Computed values

* MgSnAsP (space group I2₁2₁2₁, no. 24): PBEsol (remark: doubtful) mean electronic relative permittivity 10.62, long-wavelength refractive index (mean over directions) 3.259
* Ba2GaAl (space group R3m): PBEsol elastic constant C13 3.41 GPa, elastic constant C33 27.86 GPa, elastic constant C44 2.77 GPa, Drude plasma energy (mean over directions) 1.640 eV, Drude plasma energy (along c) 1.697 eV, resistivity times mean free path, ρλ (mean over directions) 59.79 10⁻¹⁶ Ω m²
* rock-salt indium(III) phosphide: WC+SOC density of states within about 0.2 eV of the Fermi level 0.547 states/eV per atom, mean Fermi velocity 7.306 10⁵ m/s
* In4GaAs3Sb2 (space group R3m), at 1.5 GPa: HSE12s calculated band gap 0.00 eV
* La₂Rh₃Au (space group R-3m, no. 166): optB86b-vdW density of states within about 0.2 eV of the Fermi level 0.664 states/eV per atom
* ordered ZrSe₀.₅S₀.₅ (space group Imma, no. 74): AM05 calculated band gap 0.00 eV
* ordered Sr₀.₅Ca₀.₅Cd (space group Fm-3m, no. 225), using the SrCaAg₂ cell parameters: PBEsol lowest optical phonon at the zone centre (negative if imaginary) 73.12 cm⁻¹, electron-phonon coupling constant λ 0.335, electrons' mean free path at 300 K 7.865 nm
* Ti₃Rh₂Pt (space group P4/mmm, no. 123), using the Sc₃Rh₂Pt cell parameters: SOGGA11 density of states within about 0.2 eV of the Fermi level 1.687 states/eV per atom
* CdPbSe₂ (space group Pmc2₁, no. 26): HSE06 density 5.918 g/cm³, mean distance to the nearest neighbour 2.703 Å, lattice constant a 4.361 Å, lattice constant b 9.200 Å, lattice constant c 6.680 Å, mean distance from the Pb site to its 4 nearest neighbours 3.011 Å
* Y4Te3Se3S (space group C2): r2SCAN mean distance from S to its 4 nearest neighbours 2.770 Å, mean distance from Se to its 4 nearest neighbours 2.841 Å
* Ba₂V₃O₉ (space group P2₁, no. 4), (001) in-plane biaxial strain of -1%: PBEsol net moment 0.07 μB per atom
* tetragonal lanthanum vanadate: SCAN0 calculated band gap 5.57 eV [observed: LaVO4 (monoclinic monazite, P21/c): band gap = 3.5 eV (powder)]